DFT results

| Crystal | Space group | Case | measured | Method | Result |
|---|---|---|---|---|---|
| SiPbN2F2 | Cmmm | - | - | DFT-LDA | V/N 11.6 Å³/atom |
| rutile SnO2 | P42/mnm, no. 136 | external pressure of 8 GPa | SnO2 (P42/mnm) at ambient pressure: volume = 11.91 Å³/atom (diffraction) | MACE-MPA-0+D3(BJ) (machine-learned potential) | V/N 11.9 Å³/atom |
| α-Ti | P63/mmc, no. 194 | (0001)-plane biaxial strain: +0.8% | - | PET-MAD-S 1.6 (machine-learned potential) | min. optical phonon freq. at Γ (imag. as negative) 115.5 cm-1 |
| Ni2In-type CaH2 | P63/mmc, no. 194 | - | CaH2 (distorted PbCl2 type, Pnma): density = 1.9 g/cm³ | DFT (r2SCAN) | volumetric mass density 2.090 g/cm3; average distance from each atom to its closest neighbor 2.322 Å; lattice parameter along the a axis 3.806 Å; length of lattice vector c 5.333 Å; shortest Ca–X distance (X any atom) 2.197 Å |
| hexagonal Ca2Ge | P63/mmc, no. 194 | - | - | DFT (r2SCAN) | density of electronic states g(E) within roughly 0.2 eV on either side of the Fermi level 0.062 states/eV per atom |
| PtSTe | P3m1 | at 1.5 GPa | - | vdW-DF-cx | V/N 20.3 Å³/atom |
| cristobalite-like BPO4 | - | +0.5% uniaxial strain parallel to [100] | - | PBE+D3(BJ) | electron effective mass m* 1.43 m₀ |
| hexagonal SiSbAsO7 | P63, no. 173 | (11-20)-plane biaxial strain: +1.6% | - | DFT (PBE) | theoretical direct gap Eg,dir 1.948 eV |